Computed values

With DFT (PBE), we obtain for HfNbC₂ (P3̄m1, no. 164) an average volume per atom of 12.4 Å³ per atom.
Calculations on GeSiC₂ (P6̄m2, no. 187) (sheared by +0.75% between the [112̄0] and [0001] axes) with PBE+D3(BJ) yield a Hill shear modulus of 54.13 GPa, a Young's modulus (Voigt–Reuss–Hill average) of 134.5 GPa, an E(ε) − E(0) of 0.022 meV atom⁻¹, a σ_shear of 0.067 GPa and a Poisson's ratio (Voigt–Reuss–Hill average) of 0.243.
Calculations on double perovskite Ba₂InSbO₆ with HSEsol yield a calculated band gap of 2.45 eV.
With DFT (PBEsol), we obtain for Hf₂ZrB₆ (R3̄m, no. 166) an average volume per atom of 9.9 Å³ per atom.
With DFT (PBE), we obtain for Rb4Br3F (Pm-3m) (remark: doubtful) a direction-averaged hole mass mh (harmonic mean) of 7.152 m₀.
Calculations on rhombohedral barium titanium oxide (+1.5% [0001] uniaxial strain) with DFT (PBE) yield an E(ε) − E(0) of 1.724 meV atom⁻¹ and a uniaxial stress (+ tensile, − compressive) of 2.696 GPa.
With GFN1-xTB (tight binding), we obtain for CaF2-type cobalt disilicide (-0.75% [001] uniaxial strain) an average volume per atom of 13.7 Å³ per atom. In experiments on unstrained CoSi2 (Fm-3m), the volume is 12.87 Å³/atom (diffraction).
Calculations on wurtzite indium(III) nitride (at 3 gigapascals) with hybrid DFT (HSE06) yield a calculated band gap of 0.81 eV. As measured, InN (P63mc) at ambient pressure has a band gap of 0.7 eV (approximate).